We ran HSE06 on Cd₂HgSSe₃Zn in Pmm2, #25 and found that its atomic volume is 27 Å3/atom.

When AlScSe₃TeZn in P1, #1 (lattice parameters set to ZnGaAlSe₃Te values) is calculated with HSE06, the calculated E_gap is 2.3 eV.

We ran SevenNet-l3i5+D3(BJ) (machine-learned potential) on Hf₂S₄Se₂Sn in P3m1, #156 and found that its ΔHf is -1.2 eV atom⁻¹.

When CNi₃Ta₈ in P422, #89 (lattice parameters set to Ta₈Si₃C values) is calculated with r2SCAN, the lowest optical phonon frequency at Γ (imaginary shown as negative) is -225.2 cm-1.

We ran r2SCAN on KNa2N9 in C2/m and found that its atomic volume is 16 Å3/atom.

We ran r2SCAN+D3(BJ) on SeTe₅Zr₃ in P3m1, #156 (-1.6% (0001) biaxial strain) and found that its N(E) within ~0.2 eV of EF is 0.236 states/eV per atom, its E_strain is 5.035 meV/atom and its half-trace of the in-plane stress tensor (compression negative) is -1.583 GPa.

When BaCu₂Se₂SiTe₂ in C2, #5 is calculated with r2SCAN, the lowest optical phonon frequency at Γ (imaginary shown as negative) is 36.42 cm-1.

We ran PBEsol on AgCa₂Mg₃ in R3̄m, #166 (remark: without LO-TO splitting) and found that its top zone-centre optical mode is 303 cm-1.

When AlBiMg₂O₆ in R3, #146 is calculated with PBEsol, the atomic volume is 11 Å3/atom.

We ran PBEsol on AgRh4Ti5 in P4/mmm and found that its c33 is 238.9 GPa, its c44 is 56.97 GPa, its ν (Hill average) is 0.368, its longitudinal sound speed in the polycrystalline material is 5.467 km/s, its polycrystalline shear wave velocity is 2.498 km/s and its θD from elastic constants is 340.8 K.

When Ge₂LaMnPd in I4̄m2, #119 (+2% (110) biaxial strain) is calculated with r2SCAN, the a-axis lattice constant is 4.292 Å, the c-axis length is 10.88 Å, the mass per unit volume is 7.390 g/cc, the average distance from each atom to its closest neighbor is 2.712 Å, the minimum first-shell distance around Mn is 2.578 Å and the first-shell Mn bond distance (max.) is 2.578 Å.

We ran MACE-MPA-0 (machine-learned potential) on HfSSe₃Ti in P3m1, #156 (remark: doubtful: it includes the strain energy of another functional's geometry) and found that its ΔHf is -1.3 eV atom⁻¹.

When Sc2InYN4 in R3m is calculated with vdW-DF-cx, the atomic volume is 12 Å3/atom.

We ran PET-OMat-S (machine-learned potential) on WO3 in Pbcm (-0.75% uniaxial strain along [100]) (remark: doubtful) and found that its atomic volume is 14 Å3/atom. When unstrained WO3 (P21/c) is measured, the volume is 13.22 Å³/atom (diffraction).

When AlIn₃PSb₃ in Amm2, #38 (lattice parameters set to In₃AlAsSb₃ values) is calculated with PBEsol (remark: without LO-TO splitting), the top zone-centre optical mode is 311 cm-1.

We ran HISS on F₂HK in P6₃/mmc, #194 and found that its calculated E_gap is 9.8 eV.

We ran PBEsol on MoP₂ in C2/m, #12 and found that its atomic volume is 14 Å3/atom.

When Cs₂F₅Zn in P4/mmm, #123 (biaxially strained by +2% in the (001) plane, cell otherwise fixed) is calculated with r2SCAN (remark: without LO-TO splitting), the top zone-centre optical mode is 465 cm-1.

When BiCsS₂ in R3̄m, #166 is calculated with PBEsol, the conduction-band effective mass is 0.23 m_0.

We ran PBEsol on AgInS₄Zn₂ in I4̄2m, #121 (remark: doubtful) and found that its relative permittivity εr (electronic contribution, averaged over directions) is 7.111 and its isotropically averaged refractive index n(λ → ∞) is 2.667.

When La₃LuO₆ in P3m1, #156 is calculated with DSH+SOC, the calculated minimum direct energy gap is 6.583 eV.

When BNbO₄ in F4̄3m, #216 (biaxially strained by +2% in the (001) plane, cell otherwise fixed) is calculated with r2SCAN, the calculated minimum direct energy gap is 4.919 eV.

We ran r2SCAN+rVV10 on Pb₂Rb₂Se₄Sr in C2/m, #12 and found that its atomic volume is 34 Å3/atom.

When La₂NiSi₃ in Pmm2, #25 is calculated with PBEsol, the electron-phonon resistivity at 300 K is 59 μΩ·cm.

When CaPd2AsP3 in Imm2 is calculated with PBEsol (remark: doubtful: the cell and its end members may not have kept one structure), the enthalpy of mixing ΔH_mix from the I4/mmm end members CaPd₂P₄ and CaPd₂As₄ is 16.44 meV/atom.

We ran MACE-MPA-0 (machine-learned potential) on In₂Nb₂NiPdZn₂ in P4̄m2, #115 (remark: doubtful: it relaxed to a cell whose proportions differ from the given one's by over 8%) and found that its lowest optical phonon frequency at Γ (imaginary shown as negative) is 63.40 cm-1.

When Al₄Sc₃Sn₄Y in Cm, #8 is calculated with r2SCAN, the mass per unit volume is 5.108 g/cc, the average distance from each atom to its closest neighbor is 2.892 Å, the a-axis lattice constant is 8.267 Å, the b-axis lattice constant is 11.76 Å, the c-axis length is 5.775 Å and the β (conventional cell) is 111.0 deg.

We ran LDA on Mg3Cu2In in P4/mmm and found that its lowest optical phonon frequency at Γ (imaginary shown as negative) is 58.23 cm-1.

When Ag₂KSSbSe₃ in Cm, #8 is calculated with PBEsol (remark: doubtful: the gap is so narrow that the bands may be inverted), the conduction-band effective mass is 0.12 m_0.

When C₂MgNa₂O₆ in R3̄m, #166 is calculated with MACE-MPA-0 (machine-learned potential), the lowest optical phonon frequency at Γ (imaginary shown as negative) is -123.0 cm-1.

We ran r2SCAN on Ti6Nb2CN in Fm-3m and found that its atomic volume is 15 Å3/atom.

We ran DD-r2SCANH on O₃RbTa in Pm3̄m, #221 and found that its calculated E_gap is 4.0 eV.